{"formula": "polar orthorhombic zirconium oxide", "case": "temperature: 300", "xc": "Boltzmann equation in r2SCAN", "orientationally averaged κ_lat at 300 K from r2SCAN [W/(m K)]": 9, "experiment": "ZrO2 (phase not stated): thermal conductivity 2 W/(m K) (typical value)"}
{"formula": "Mn3GeC", "sg": "Pm-3m", "xc": "r2SCAN meta-GGA", "volume per atom [Å³/atom]": 12.8, "experiment": "Mn3GeC (I4/mcm): volume 11.68 Å³/atom (diffraction)"}
{"formula": "anhydrous magnesium chloride", "sg": "R-3m", "xc": "DFT (PBE)", "m*_DOS,h [m0]": 11.524, "separation ΔE between the top valence band and the next lower band at the hole band edge [eV]": 0.14}
{"formula": "KFeSeS", "sg": "C2", "xc": "r2SCAN meta-GGA", "computed VBM–CBM gap [eV]": 1.16}
{"formula": "ScMgPt2", "sg": "Fm-3m", "xc": "r2SCAN meta-GGA", "volume per atom [Å³/atom]": 16.6}
{"formula": "TlPb2Nb3O10", "sg": "Pmc21", "xc": "r2SCAN meta-GGA", "average electron effective mass [m0]": 0.66}
{"formula": "SrSi2-type barium silicide", "xc": "PBEsol, quasi-harmonic to first order", "average linear thermal expansion coefficient at 300 K (PBEsol) [ppm/°C]": 11.7, "DFT-PBEsol average linear TEC in the range 300–1000 K [ppm/°C]": 12.5, "GGA-PBEsol mean Grüneisen coefficient at 300 K": 1.29, "PBEsol thermal pressure coefficient at 300 K [MPa/K]": 1.99, "experiment": "BaSi2 (Pnma): linear thermal expansion coefficient 8.4 10⁻⁶/K (300 to 1373 K)"}
{"formula": "LaAuSi", "sg": "I4_1md", "xc": "PBEsol with the coupling to phonons", "Sommerfeld coefficient [mJ/(mol K²)]": 9.24}
{"formula": "Sr2Au", "sg": "I4/mmm", "xc": "DFT (PBE)", "ΔHf [eV atom⁻¹]": -0.52}
{"formula": "VCo2B", "sg": "Pnma", "xc": "r2SCAN meta-GGA", "ΔHf [eV atom⁻¹]": -0.31}
{"formula": "LuLF", "sg": "I4_1/a", "xc": "HSE06 hybrid DFT", "computed VBM–CBM gap [eV]": 10.07, "experiment": "band gap 10.4 eV (scheelite, single crystal)"}
{"formula": "β-LaSc3(BO3)4", "sg": "R32", "xc": "r2SCAN meta-GGA", "D_calc [g cm⁻³]": 3.80, "decomposition energy (negative if stable) [meV per atom]": -6, "cohesive energy per atom [eV atom⁻¹]": 7.04, "experiment": "LaSc3(BO3)4 (monoclinic, C2/c): density 3.8 g/cm³ (single crystal, undoped)"}
{"formula": "W3MoC4", "sg": "P-6m2", "xc": "r2SCAN meta-GGA", "ΔHf [eV atom⁻¹]": -0.17}
{"formula": "NaMg3In2", "sg": "P4/mmm", "xc": "r2SCAN meta-GGA", "magnetic moment [μB per atom]": 0.00}
{"formula": "Sc3ZrC3", "sg": "Amm2", "xc": "r2SCAN+rVV10", "ΔHf [eV atom⁻¹]": -0.70}
{"formula": "ScAl3C3", "sg": "P63/mmc", "xc": "HSE06 hybrid DFT", "computed lowest direct bandgap [eV]": 2.31}